Simulation summary

Task: estimate the vdW-DF-cx result for the (100) surface of PtPdSi2 in Pmn21 (5.3 Å film).
Answer: theoretical energy gap 0.00 eV

Task: estimate the PBE0@PBE result for a sheet of 4H-GaSe (3 ML).
Answer: theoretical energy gap 2.58 eV
As measured, GaSe (P63mc) has a band gap of 3.5 eV (film, 1 layer, 77 K, scanning tunnelling spectroscopy).

Task: estimate the PBEsol result for NiPt2Co2Fe5 in P2/m.
Answer: theoretical energy gap 0.00 eV

Task: estimate the HSE06@PBE result for the (111) face of vacancy-ordered double perovskite SnCs2Cl6 (slab thickness = 18.6 Å).
Answer: theoretical energy gap 4.04 eV
As measured, bulk SnCs2Cl6 (cubic vacancy-ordered double perovskite, Fm-3m) has an optical gap of 3.97 eV (powder, UV-visible reflectance/absorption).